First-principles data

compound  symmetry  system  functional  result  measured
Sr2Nb2O7  Cmc21  -0.8% uniaxial strain along [001]  HSE06 hybrid DFT  computed smallest direct gap 4.285 eV  unstrained Sr2Nb2O7 (layered perovskite, Cmc21): band gap = 4.0 eV
H₂TaNbO₆  R3, #146  -  GW (G₀W₀@r²SCAN)  computed smallest direct gap 4.117 eV  -
GaAlAg₂Te₄  Pc, #7  -  r²SCANh  computed smallest direct gap 1.558 eV  -
NaMg2AlSeS3  Cm  +2% biaxial strain in the (010) plane  CAM-B3LYP  computed smallest direct gap 6.917 eV  -
GaInAg₂GeO₆  C2, #5  -  HSE06 hybrid DFT  computed smallest direct gap 2.282 eV; median energy of the optical transitions 9.246 eV  -
C₅N₄  R3c, #161  -  PBEsol+D3(BJ)  computed smallest direct gap 5.969 eV  -
Cd₂PbSTe₂  Imm2, #44  -  DFT (PBEsol)  computed smallest direct gap 1.224 eV  -
Kr  Fm3̄m, #225  -  PBE0-1/3  computed smallest direct gap 10.11 eV  Kr (solid, Fm-3m): band gap = 11.7 eV
InKRbP  P6₃mc, #186  in the unit cell of RbKNaP  HSE06 hybrid DFT  computed smallest direct gap 0.840 eV  -
In3Sb2As  I-4m2  -  r²SCANh  computed smallest direct gap 0.241 eV  -
TiS₃  P2₁/m, #11  +1.5% shear deformation between [010] and [001]  GLLB-SC  computed smallest direct gap 0.721 eV  unstrained TiS3 (P21/m): band gap = 1.3 eV
chalcopyrite CdSiAs₂  -  uniaxial ε_[001] = +2%, ε_⊥ = 0  HSE06 hybrid DFT  computed smallest direct gap 1.362 eV; hole mass (harmonic mean over directions) 0.177 m_e; energy relative to the unstrained cell 2.389 meV/atom; uniaxial stress, positive in tension 1.789 GPa  unstrained CdSiAs2 (I-42d): band gap = 1.55 eV